Y7MoSi8O28 (space group P1) (pH: 7) was studied in a Pourbaix diagram (r2SCAN, with tabulated energies of ions and oxides), where its ΔG_pbx (pH 7, 1.23 V) equals 0.12 eV/atom, its fraction of atoms, not counting oxygen and hydrogen, that pass into solution or the gas phase at pH 7 and a potential of 1.23 V equals 100 % and its volume ratio of oxygen-containing solid products to the parent phase at pH 7 and 1.23 V equals 0.0. baddeleyite-type TiO2 (pH: 7) was studied in a Pourbaix diagram (r2SCAN, with tabulated energies of ions and oxides), where its ΔG_pbx (pH 7, 1.23 V) equals 0.00 eV/atom, its fraction of atoms, not counting oxygen and hydrogen, that pass into solution or the gas phase at pH 7 and a potential of 1.23 V equals 0.00 % and its volume ratio of oxygen-containing solid products to the parent phase at pH 7 and 1.23 V equals 0.0. Within a Pourbaix diagram (r2SCAN, with tabulated energies of ions and oxides), Al1 Cu17 P9 (space group I-4m2) (pH: 7) is found to have a ΔG_pbx (pH 7, 1.23 V) of 3.93 eV/atom, a fraction of atoms, not counting oxygen and hydrogen, that pass into solution or the gas phase at pH 7 and a potential of 1.23 V of 31 % and a volume ratio of oxygen-containing solid products to the parent phase at pH 7 and 1.23 V of 1.2. Within a Pourbaix diagram (r2SCAN, with tabulated energies of ions and oxides), Cu2SiO3 (space group P-42m) (pH: 7) is found to have a ΔG_pbx (pH 7, 1.23 V) of 0.36 eV/atom, a fraction of atoms, not counting oxygen and hydrogen, that pass into solution or the gas phase at pH 7 and a potential of 1.23 V of 33 % and a volume ratio of oxygen-containing solid products to the parent phase at pH 7 and 1.23 V of 0.3.